First-principles data

We ran DFT (PBEsol) on tetragonal AsGe$_{2}$N$_{4}$Tl (space group I$\bar{4}$, no. 82) (at 4 GPa) and found that its cell volume per atom is 13.3 Å³/atom.

When cubic AlMnPd$_{2}$ (space group Fm$\bar{3}$m, no. 225) (on the lattice of MnCu2Al) is calculated with DFT-LDA, the net spin moment is 0.92 μB/atom.

We ran DFT (PBE) on trigonal AlC$_{3}$Hf$_{2}$W$_{2}$ (space group P$\bar{3}$m1, no. 164) (-1.5% biaxial strain in the (0001) plane) and found that its N(E) within ~0.4 eV of E$_{F}$ is 0.351 states/eV per atom, its E$_{strain}$ is 8.527 meV atom⁻¹ and its average of the two in-plane principal stresses (tension taken as positive) is -6.950 GPa.

When rhombohedral InN$_{5}$Sc$_{2}$Y$_{2}$ (space group R3m, no. 160) is calculated with DFT (PBEsol), the calculated minimum direct band gap is 1.132 eV.

We ran DFT (PBEsol) on a nanosheet of molybdenum(IV) selenide (MoSe$_{2}$) (+2% biaxial strain in its plane) and found that its electron affinity is 4.09 eV.

We ran DFT (PBEsol) on tetragonal AgAl$_{2}$Co (space group P4/mmm, no. 123) (spins ferromagnetic) and found that its net spin moment is 0.12 μB/atom.

When orthorhombic As$_{2}$Ga$_{3}$P (space group Imm2, no. 44) (on the lattice of In3PAs2) is calculated with GFN1-xTB (tight binding), the lowest zone-center optical phonon frequency (negative if imaginary) is 70.23 cm^-1.

We ran SevenNet-l3i5 (machine-learned potential) on L12 MnNi3 (space group Pm-3m) (-0.75% biaxial strain in the (001) plane) and found that its cell volume per atom is 11.2 Å³/atom. Experimentally, unstrained MnNi3 (Pm-3m) has a volume of 11.60 Å³/atom (diffraction).

We ran PBE+D3(BJ) on monoclinic IrPtS$_{2}$Te$_{2}$ (space group Cm, no. 8) and found that its smallest first-neighbour distance of tellurium is 2.593 Å and its maximum first-shell bond length around tellurium is 2.638 Å.

We ran DFT (PBE) on cubic CFe$_{3}$Ti$_{3}$ (space group Fd$\bar{3}$m, no. 227) and found that its length of lattice vector a is 11.17 Å.

When orthorhombic In$_{5}$P$_{2}$Sb$_{3}$ (space group Imm2, no. 44) is calculated with r2SCAN meta-GGA, the maximum first-shell bond length around phosphorus is 2.625 Å.

We ran HSE06 hybrid DFT on trigonal Cu$_{2}$InO$_{4}$Sc (space group P312, no. 149) and found that its calculated E$_{gap}$ is 2.60 eV.

We ran LDA+SOC on cubic zirconium(III) nitride (ZrN) (space group Fm$\bar{3}$m, no. 225) (on the lattice of TiN) and found that its calculated E$_{gap}$ is 0.00 eV. Experimentally, unstrained ZrN (NaCl type, Fm-3m) has a band gap of 0 eV (a metal, no gap).

When orthorhombic BrGaS (space group Pmmn, no. 59) (-1.2% uniaxial strain along [010]) is calculated with PBE+D3(BJ), the length of lattice vector a is 3.548 Å, the b is 4.992 Å, the c-axis length is 7.740 Å, the volumetric mass density is 4.401 g/cm³, the nearest-neighbor distance averaged over all atoms is 2.461 Å and the smallest first-neighbour distance of sulfur is 2.414 Å.

When a nanosheet of As$_{2}$GeSTe$_{3}$ (on the lattice of GeSb2STe3) is calculated with DFT-LDA (remark: doubtful), the workfunction is 5.03 eV.

We ran MACE-MPA-0 (machine-learned potential) on orthorhombic NbS$_{4}$Ti (space group Cmmm, no. 65) and found that its cell volume per atom is 20.1 Å³/atom.

We ran RPBE on a nanosheet of Bi$_{4}$S$_{3}$Se$_{3}$ and found that its E$_{f}$ is -0.27 eV atom⁻¹.

We ran vdW-DF on orthorhombic O$_{6}$Pb$_{2}$ScTa (space group Amm2, no. 38) and found that its E$_{f}$ is -2.57 eV atom⁻¹.

We ran DFT-LDA on monoclinic AsGa$_{4}$P$_{2}$Sb (space group Cm, no. 8) and found that its cell volume per atom is 22.4 Å³/atom.

We ran DFT (PBEsol) on trigonal AgIn (space group P3m1, no. 156) (+0.8% uniaxial strain along [0001]) and found that its cell volume per atom is 20.3 Å³/atom.

When In2GaAlS6 (space group Cm) (biaxial ε_∥ = +1%, (010) plane) is calculated with DFT (PBEsol), the directionally averaged hole effective mass (harmonic mean) is 0.692 m0, the E$_{strain}$ is 0.755 meV atom⁻¹ and the average of the two in-plane principal stresses (tension taken as positive) is 0.744 GPa.

When hexagonal In$_{2}$Tl (space group P6/mmm, no. 191) (on the lattice of TlBi2) is calculated with DFT (PBEsol), the Drude ħω_p (rms average over x, y and z) is 7.118 eV, the intraband plasma frequency ω$_{p}$ (E ∥ ab) is 7.047 eV, the c-axis unscreened plasma energy is 7.257 eV, the direction-averaged ρλ is 10.84 10⁻¹⁶ Ω m², the basal-plane ρλ is 10.92 10⁻¹⁶ Ω m² and the ρ$_{0λ}$ along c is 10.68 10⁻¹⁶ Ω m².

We ran Stillinger-Weber (force field) on rhombohedral Hg$_{4}$S$_{5}$Zn (space group R3m, no. 160) (-1.6% biaxial strain in the (10-10) plane) and found that its cell volume per atom is 23.6 Å³/atom.

When rhombohedral C$_{4}$Nb$_{3}$Zr (space group R$\bar{3}$m, no. 166) is calculated with DFT (PBEsol), the length of lattice vector a is 3.179 Å, the c-axis length is 31.20 Å, the volumetric mass density is 7.625 g/cm³, the nearest-neighbor distance averaged over all atoms is 2.240 Å, the smallest first-neighbour distance of niobium is 2.231 Å and the maximum first-shell bond length around niobium is 2.234 Å.